Simulation summary

In2SeS (space group Pmn21), (110) surface, 3.8 Å film by HSE12 => computed min. direct gap 1.835 eV
monoclinic ordered In0.75Ga0.25Se0.75S0.25 (space group Pm), sheet, 2-layer-thick film by r²SCAN+D3(BJ) => computed min. direct gap 1.634 eV
trigonal In2GaPSb2 (space group P3m1), (11-20)-oriented surface, 4.4 Å thick layer by HSEsol => computed min. direct gap 2.066 eV
hexagonal AuRhO2 (space group P63/mmc), (10-10)-oriented surface, 5.3 Å thick layer by HSE => computed min. direct gap 1.228 eV
orthorhombic ordered K0.5Li0.5CuCl2 (space group I222) by HSE => computed min. direct gap 4.544 eV
hexagonal CsZnAs (space group P-6m2) by HSE => computed min. direct gap 1.056 eV, reciprocal of the direction-averaged inverse hole effective mass 0.199 m_e
trigonal MgZn2SSe2 (space group P3m1), (11-20)-oriented surface, 8.0 Å thick layer by r²SCAN => computed min. direct gap 2.825 eV
monoclinic WSSe (space group Pm) by r²SCAN+D3(BJ) => computed min. direct gap 1.626 eV [lab value: WSSe (alloy, P63/mmc): optical gap = 1.77 eV (1 layer, micro-photoluminescence peak)]
rhombohedral Te2As2S (space group R-3m), sheet, 2-layer-thick film by HSE06+D3 => computed min. direct gap 1.315 eV, reciprocal of the direction-averaged inverse hole effective mass 0.267 m_e
trigonal Zr3S5Te (space group P31m), sheet, 2-layer-thick film by HSE06+D3 => computed min. direct gap 1.931 eV
wolframite-type MgMoO4, (110)-oriented surface, 7.2 Å thick layer by r²SCAN+rVV10 => computed min. direct gap 3.386 eV [lab value: MgMoO4 (C2/m): optical gap = 4.97 eV (the energy at which the edge's Urbach tails converge, from 100 to 500 K, by optical absorption, on a single crystal)]
α-NaAlH4, (101)-oriented surface, 13.5 Å thick layer by WC => computed min. direct gap 4.673 eV